Simulation summary

1. tetragonal ordered Cd0.25Zn0.75O (P-4m2): MS1 computed band gap 0.48 eV; vs experiment: Cd0.25Zn0.75O (alloy, P63mc): band gap = 2.46 eV (film, near-band-edge luminescence)
2. Zr2InN (R3m): DFT-PBEsol resistivity times mean free path, ρλ (mean over directions) 18.03 10⁻¹⁶ Ω m², resistivity times mean free path, ρλ (in the basal plane) 16.13 10⁻¹⁶ Ω m², resistivity times mean free path, ρλ (along c) 23.57 10⁻¹⁶ Ω m², Poisson's ratio (Hill average) 0.251, longitudinal speed of sound in a polycrystal 5.816 km/s, transverse speed of sound in a polycrystal 3.352 km/s
3. hexagonal Ti2Zn (P6_3/mmc), using the Ti2Al cell parameters: DFT-r2SCAN mean distance to the nearest neighbour 2.669 Å, mean distance from the Zn site to its 11 nearest neighbours 2.834 Å
4. In5As4Sb (I-4m2): HISS+SOC electron effective mass 0.03 electron masses
5. CaTaGe (P4/nmm): DFT-r2SCAN formation energy -0.49 eV per atom
6. Ba2CuZnO4 (P4/mmm): DFT-r2SCAN formation energy -1.98 eV per atom
7. orthorhombic AgTlTe (Pnma): M06-SX computed band gap 1.16 eV
8. HfSn3S6Se2 (C2/m): DFT-HSE06 computed smallest direct gap 1.253 eV
9. Ba3CaTe4 (Cmmm): DFT-HSE06 computed band gap 2.27 eV
10. rhombohedral In3B4P6As (R3m): DFT-r2SCAN (remark: doubtful: the gap is so narrow that the bands may be crossed or inverted) computed band gap 0.03 eV
11. Sr2Cu2MgO2Se2 (I4/mmm): DFT-PBEsol lowest optical phonon at the zone centre (negative if imaginary) 40.05 cm⁻¹
12. monoclinic CsK2Ac3Te6 (C2/m): DFT-HSE06 hole mass (harmonic mean over directions) 0.482 m_e, energy of mixing from CsAcTe2 and KAcTe2 in the R-3m structure 10.27 meV/atom
13. tetragonal Ti2RuSi2 (P4/mbm): DFT-HSE06 computed band gap 0.00 eV
14. La4O4TeS (Cmmm): SevenNet-0 (machine-learned potential) bulk modulus 70 GPa
15. tetragonal Sr2Mn2OTe2F2 (I4/mmm): DFT-r2SCAN volume 20.2 Å³ per atom
16. trigonal Al6AsSb5 (P3m1): DFT-r2SCAN volume 28.4 Å³ per atom